First-principles data

When orthorhombic Sn2Cu2Ni3Co (Fmmm) (under 6 GPa) is calculated with WC, the volume is 12.4 Å³ per atom.

When monoclinic GaAl2B2P5 (Cm) is calculated with DFT (r2SCAN), the volume is 16.6 Å³ per atom.

When B19 AuTi martensite is calculated with PET-OMat-S (machine-learned potential), the volume is 17.1 Å³ per atom. In experiments on AuTi (Pm-3m), the volume is 17.23 Å³/atom (diffraction).

When rhombohedral BiSrO3 (R-3) is calculated with DFT-PBEsol, the volume is 15.6 Å³ per atom. When BiSrO3 (P21/c) is measured, the volume is 15.38 Å³/atom (diffraction).